Simulation summary

| Crystal | Space group | Case | Theory | Remark | Volume [Å³ per atom] | measured |
|---|---|---|---|---|---|---|
| trigonal YbMn2Sb2 | P-3m1 | - | rVV10 | not the ground state; doubtful: it relaxed to a cell whose proportions differ from the given one's by over 8% | 24.6 | volume 26.35 Å³/atom (diffraction) |
| hexagonal Li3Sr3P2Sb | P-62m | - | vdW-DF2 | - | 25.5 | - |
| tetragonal MoNi2Ru | P4/mmm | - | DFT-PBEsol | - | 12.3 | - |
| tetragonal silicon(IV) bromide | I-42m | - | DFT (LDA) | - | 30.2 | SiBr4 (P21/c): volume 33.91 Å³/atom (147 K, diffraction) |
| tetragonal Au2AgZn | P4/mmm | - | DFT-r2SCAN | - | 16.5 | - |
| HfS2 | Fd-3m | - | DFT-r2SCAN | - | 23.2 | - |
| rhombohedral digallium trisulfide | R-3c | - | TM | doubtful: the cell isn't fully relaxed | 18.0 | Ga2S3 (Cc): volume 21.34 Å³/atom (294 K, diffraction) |
| tetragonal Au2CdSiTe4 | I-42m | - | DFT-PBEsol | - | 30.2 | - |
| orthorhombic SbSeCl | Cmc2_1 | - | BEEF-vdW | - | 31.1 | - |
| Ti3Ir2Pt | P4/mmm | - | AM05 | - | 14.7 | - |
| Mg7S2Se3Te2 | R3m | +1% biaxial strain in the (0001) plane | DFT-r2SCAN | - | 27.5 | - |
| trigonal MgCd2Zn3S6 | P3m1 | - | DFT-r2SCAN | - | 22.0 | - |
| CaO | P42/mnm | - | DFT-HSE06 | - | 18.4 | CaO (Fm-3m): volume 13.92 Å³/atom (300 K, diffraction) |
| tetragonal HfCr5Ga2 | P-4m2 | - | PET-OMat-S (machine-learned potential) | - | 13.5 | - |
| ScInZnSe3 | Cmcm | - | r2SCAN0 | - | 25.0 | - |
| tetragonal Co2PdPt5 | I4/mmm | - | DFT-HSE06 | - | 14.6 | - |